Simulation summary

Calculations on CaLa2MgCo (P4/mmm) with r2SCAN yield an interband ε2 (0.5 eV) of 64, an interband ε2 (0.75 eV) of 43, an interband ε2 (1 eV) of 34, an interband ε2 (1.25 eV) of 28, an interband ε2 (1.5 eV) of 22 and an interband ε2 (2 eV) of 13. With r2SCAN, we obtain for PdPtCuGa (Pmmm) an electrons per atom (filled shells, Pd 4d) of 9.3, a band centre from the Fermi level (filled shells, Pd 4d) of -3.32 eV, an electrons per atom (filled shells, Pt 5d) of 9.1, a band centre from the Fermi level (filled shells, Pt 5d) of -3.46 eV, an electrons per atom (filled shells, Cu 3d) of 9.7 and a band centre from the Fermi level (filled shells, Cu 3d) of -2.59 eV. Calculations on tetragonal Ni3P with r2SCAN yield a plasma frequency of 2.61 eV, a rms Fermi velocity of 2.28 ×10⁵ m/s, a resistivity times mean free path of 17.4 ×10⁻¹⁶ Ω m², a lowest plasma frequency of 2.04 eV, a highest plasma frequency of 3.49 eV and a resistivity times mean free path along best axis of 10.2 ×10⁻¹⁶ Ω m². Calculations on CoNi12Al3 (P4/mmm) with r2SCAN with spin–orbit coupling yield an orbital moments (spins along c, Co) of 0.073 μB and an orbital moments (spins along a, Co) of 0.078 μB. With r2SCAN, we obtain for LaMgCu (C2/m) a nearest neighbours (Cu–Cu) of 2.67 Å, a nearest neighbours (Mg–Cu) of 2.70 Å and a nearest neighbours (La–Cu) of 2.86 Å. With r2SCAN, we obtain for GdYb(PO4)2 (I-4m2) an electron density of states mass of 32 m_e, an effective density of conduction states at 300 K of 4.6e+21 per cm³, a distance to the next conduction band of its spin of 0.00 eV, a hole mass of 5.4 m_e, a hole density of states mass of 7.6 m_e and an effective density of valence states at 300 K of 5.3e+20 per cm³. Calculations on C6H4BCl3N2Se (C2/m) with r2SCAN+rVV10 yield a mean Bader basin volume (C) of 10.4 Å³, a mean Bader basin volume (H) of 6.1 Å³, a mean Bader basin volume (B) of 2.1 Å³, a mean Bader basin volume (N) of 14.3 Å³, a mean Bader basin volume (Se) of 21.9 Å³ and a mean Bader basin volume (Cl) of 30.1 Å³. Calculations on Y2Cu2Sn (Cmmm) with r2SCAN yield an energy of formation of -0.5 eV/atom. Calculations on Na3Sr2WO6 (C2/m) with r2SCAN+U yield an energy of formation of -2.4 eV/atom. With r2SCAN, we obtain for BaMn3Ge2 (P6_3/mmc) a nearest neighbours (Mn–Ge) of 2.58 Å, a nearest neighbours (Mn–Mn) of 2.71 Å and a nearest neighbours (Ba–Ge) of 3.41 Å. Calculations on Mg2In3Ga2 (P-1) with r2SCAN yield an elastic constant (C11) of 70.5 GPa, an elastic constant (C12) of 39.7 GPa, an elastic constant (C13) of 39.9 GPa, an elastic constant (C22) of 60.6 GPa, an elastic constant (C23) of 43.8 GPa and an elastic constant (C33) of 67.1 GPa. Calculations on Cs2AlPu3O12 (R-3m) with r2SCAN yield an electron mass (in the ab plane) of 4.2 m_e and an electron mass (along c) of 6.5 m_e. With r2SCAN, we obtain for Ag2TaNbO6 (P2_12_12) an electrons per atom (filled shells, O 2p) of 4.9 and a band centre from the valence band top (filled shells, O 2p) of -3.14 eV. Calculations on Ti4AuZn (P4/mmm) with r2SCAN yield a nearest neighbours (Ti–Zn) of 2.74 Å, a nearest neighbours (Ti–Ti) of 2.81 Å and a nearest neighbours (Ti–Au) of 2.85 Å. With r2SCAN+rVV10, we obtain for C14H14CoN2O4 (P-1) a bulk modulus of 20 GPa. With r2SCAN+rVV10, we obtain for CsLi2ICl2 (P2_1/m) a hole mass (along [10−1]) of 1.9 m_e, a hole mass (at 6° from [101]) of 4.4 m_e and a hole mass (along b) of 8.0 m_e. With r2SCAN, we obtain for CeP2O7 (P2_12_12_1) an energy of formation of -2.8 eV/atom. With r2SCAN+rVV10, we obtain for AuSb2S2 (P2_1/m) a unscreened plasma energy of free electrons of 2.53 eV, a least unscreened plasma energy over polarisations of 0.68 eV, a lowest plasmon of 0.73 eV, a width of clear window above plasmon of 0.00 eV, a sunlight absorbed by an opaque piece of 58 % and a daylight through a 10 nm film of 37 %. Calculations on C4H17N2O12P3Zn2 (Pc) with r2SCAN+rVV10 yield a shear modulus of 15.5 GPa, a Young's modulus of 40.8 GPa, a Poisson ratio of 0.32, a density of 2.36 g/cm³, a hydrostatic bulk modulus of 34.6 GPa and a universal anisotropy index of 0.74. Calculations on Ta3NbPt (P2_1/m) with r2SCAN yield a states at Fermi level with spin-orbit coupling of 0.64 per eV per atom and a cohesive energy with spin-orbit coupling of 7.13 eV/atom. With r2SCAN, we obtain for MnCu4Sn (F-43m) a largest spin moment within a sphere of 4.25 μB. When MnCu4Sn (F-43m) is measured, the ordered moment is 4.7 μB (for Mn, at 22 K, by neutron diffraction). With r2SCAN, we obtain for VMnRuGa (F-43m) a unscreened plasma energy of free electrons of 1.93 eV, a lowest plasmon of 7.35 eV, a sunlight absorbed by an opaque piece of 42 %, a daylight through a 10 nm film of 16 % and a mean interband ε2 from 800 to 2500 nm of 42. With HSE06, we obtain for K3Nd2SmSe6 (C2/m) (remark: 4f levels left out) a computed least direct gap of 3.07 eV. With r2SCAN, we obtain for MnFePt4Ga2 (P4/mmm) a magnetisation of 0.79 T and a spin polarisation at Fermi level of -49 %. With r2SCAN, we obtain for pyrochlore Cd2Nb2O7 a mean electron mass of 0.38 m_e. Calculations on SrAu6In4 (P-6) with r2SCAN yield a states at Fermi level with spin-orbit coupling of 0.39 per eV per atom. With r2SCAN, we obtain for SrCaRh2Si2 (P4mm) a mean Bader charge (Sr) of 1.25 e, a mean Bader charge (Ca) of 1.29 e, a mean Bader charge (Rh) of -1.04 e and a mean Bader charge (Si) of -0.23 e. Calculations on V3Fe5 (Im-3m) with r2SCAN yield a plasma frequency of 3.92 eV, a rms Fermi velocity of 3.36 ×10⁵ m/s, a resistivity times mean free path of 11.2 ×10⁻¹⁶ Ω m² and a spin polarisation of current of 50 %. Calculations on ErPS (Pnma) with r2SCAN yield a volume of 19 Å³/atom. Calculations on La2MgTiO6 (P2_1/c) with HSE06 yield a computed band gap of 4.9 eV. Calculations on C12H10O12Pb3 (C2/c) with r2SCAN+rVV10 yield a hole mass (along c) of 12 m_e, a hole mass (along b) of 16 m_e and a hole mass (normal to the bc plane) of 32 m_e. Calculations on FeCo5Al6 (Cmmm) with r2SCAN yield a hydrostatic bulk modulus of 197 GPa.